DFT results

| Compound | Space group | Case | Theory | Remark | Result | experimental value |
|---|---|---|---|---|---|---|
| triclinic Ca1 Ge4 O10 Sr1 | P1, triclinic | - | GGA-PBEsol | doubtful | unit-cell parameter a 5.542 Å; length of lattice vector b 5.559 Å; average distance between Ca and its 8 nearest neighbours 2.504 Å | - |
| tetragonal Ag2 Au1 In1 | I4/mmm, tetragonal | (100)-oriented surface, film thickness 8.2 Å | r²SCAN+SOC | doubtful | D(E) averaged from about 0.2 eV below to about 0.2 eV above E$_{F}$ 0.373 states/eV per atom | - |
| Fe4CoPt3 | I4/mmm | - | PET-OMat-S (machine-learned potential) | - | enthalpy of formation -0.17 eV per atom | - |
| monoclinic Al4 As3 B2 Sb3 | Cm, monoclinic | - | AK13 | - | computed largest E$_{g}$ near the Fermi energy 0.764 eV; computed occupied-unoccupied gap 0.764 eV | - |
| rhombohedral Mo3 W4 | R3m, rhombohedral | - | r²SCAN+SOC | - | D(E) averaged from about 0.4 eV below to about 0.4 eV above E$_{F}$ 0.485 states/eV per atom | - |
| hexagonal Ge2 V1 | P6$_{2}$22, hexagonal | - | GGA-PBEsol | - | atomic volume 14.3 Å³/atom | - |
| monoclinic Au3 Sb2 Sn2 | C2/m, monoclinic | lithium at the gold position ($\mathrm{Li_{Au}}$) (7-fold site), on 1 of 12 sublattice sites | r²SCAN | - | substitution energy -0.23 eV | - |
| BaMgAu | P4/nmm | (101) surface, 11.9 Å film | WC | - | D(E) averaged from about 0.2 eV below to about 0.2 eV above E$_{F}$ 0.800 states/eV per atom | - |
| monoclinic Ba8 Cu1 Ga2 | C2/m, monoclinic | (001)-oriented surface, film thickness 15.0 Å | GGA-PBEsol | - | D(E) averaged from about 0.2 eV below to about 0.2 eV above E$_{F}$ 1.180 states/eV per atom | - |
| rhombohedral Cd2 Hg3 S2 Te3 | R3m, rhombohedral | - | GGA-PBEsol | - | C$_{44}$ 12.54 GPa; ν$_{VRH}$ 0.360; speed of sound (longitudinal, polycrystalline) 3.071 km/s; polycrystalline transverse sound velocity 1.436 km/s; elastic-constant Debye temperature T$_{D}$ 154.2 K | - |
| monoclinic S4 Sc1 Ta1 | P2/m, monoclinic | - | HSE06+D3 | - | unit-cell parameter a 5.912 Å; length of lattice vector b 3.531 Å; c 6.199 Å; ρ$_{calc}$ 4.545 g cm⁻³; average nearest-neighbor distance 2.450 Å; angle β between the conventional lattice vectors a and c 90.03 ° | - |
| rhombohedral Cu3 S1 Se3 V1 | R3m, rhombohedral | - | AM05 | - | electron effective mass 1.53 m_e | - |
| tetragonal Ga2 Se3 | I4$_{1}$md, tetragonal | - | r²SCAN | - | atomic volume 28.1 Å³/atom | Ga2 Se3 (Cc): volume = 24.56 Å³/atom (diffraction) |
| AgAl | Fd-3m | Ge substituting for Al, 1 in 16 | GGA-PBEsol | doubtful | substitution energy 0.30 eV | - |
| hexagonal La3 Ni1 Sn1 | P6$_{3}$/mmc, hexagonal | - | MACE-MPA-0 (machine-learned potential) | - | G$_{VRH}$ 16.24 GPa; Hill Young's modulus E$_{H}$ 41.59 GPa; C$_{11}$ 49.97 GPa; C$_{12}$ 23.81 GPa; C$_{13}$ 23.38 GPa; C$_{33}$ 43.61 GPa | - |
| tetragonal Al2 Ba1 Sn2 | I4/mmm, tetragonal | - | r²SCAN | - | D(E) averaged from about 0.4 eV below to about 0.4 eV above E$_{F}$ 0.311 states/eV per atom | - |